Computed values

formula & space group & system & theory & remark & result & expt. \\
\hline
Hf2RuIr & Fm-3m & - & MACE-MPA-0 (machine-learned potential) & - & atomic volume 17.4 Å3/atom & - \\
Ag5Sn & R32 & - & PET-OMat-S (machine-learned potential) & - & atomic volume 18.8 Å3/atom & - \\
VHfS$_{3}$Se & Pm, monoclinic & - & r²SCAN+rVV10 & - & atomic volume 20.8 Å3/atom & - \\
NiCu & Pm-3m & - & DFT-PBEsol & - & mass per unit volume 9.396 g cm⁻³; mean nearest-neighbour (NN) spacing 2.412 Å; length of lattice vector a 2.785 Å; avg. NN distance at the Cu site (8 neighbors) 2.412 Å & - \\
In5Al3PSb7 & Pmm2 & - & PET-OMAD-S (machine-learned potential) & without LO-TO splitting & highest-frequency Γ mode without LO–TO splitting 324 cm^-1 & - \\
NiBa$_{3}$N$_{2}$O & P4/mmm, tetragonal & - & DFT (LDA) & - & magnetization M 0.19 μ_B/atom & - \\
Sr2Zn3Ga4Si & P-4m2 & +1.6% biaxial strain in the (001) plane & DFT-PBEsol & doubtful & DOS within ~0.2 eV of E$_{F}$ 0.269 states/eV per atom; strain energy per atom 2.514 meV atom⁻¹ & - \\
fluorite-type iron disilicide & - & +1% biaxial strain in the (111) plane & DFT (LDA) & - & calculated band gap E$_{g}$ 0.00 eV & unstrained FeSi2 (beta (orthorhombic), Cmce): band gap 0.81 eV (single crystal, 4 K, optical transmission) \\